Calculated properties

According to DFT-r2SCAN, zirconium orthosilicate (F-43m) (P = 5 GPa) has an effective mass of electrons of 0.66 m0.

At the HSE06@PBE level, In2GeSiO7 (Cm) (+3% (001) biaxial strain, out-of-plane dimension fixed) shows a computed band-gap energy of 3.71 eV.

At the HSE06@PBE level, Ge3SiO8 (Cmmm) (+1% biaxial strain in the (001) plane) shows a computed minimum direct band gap of 4.162 eV.

According to DFT-PBEsol, ordered Sn0.5Ge0.5 (P3m1) (at the lattice parameters of InSn) (remark: doubtful) has a DOS within ~0.2 eV of EF of 0.598 states/eV per atom and an avg. Fermi velocity vF of 7.942 10⁵ m/s.

According to SCAN, lanthanum orthoniobate (P-4m2) (P = 6 GPa) has a computed minimum direct band gap of 2.273 eV. In the lab, LaNbO4 (monoclinic fergusonite, C2/c) at ambient pressure shows a band gap of 4.35 eV (powder, UV-vis diffuse reflectance).

At the PBE0 level, YLuF6 (P2/m) shows a computed minimum direct band gap of 10.45 eV.

At the revTPSS level, Sr2TiNbO6 (P4/mmm) ((001) in-plane biaxial strain of +1.5%) shows a DOS within ~0.2 eV of EF of 0.220 states/eV per atom.

According to PET-OMat-S (machine-learned potential), Mg2ZnCdO4 (P-4m2) (-2% strain applied along the [110] axis) has a mean atomic volume of 13.3 Å^3/atom.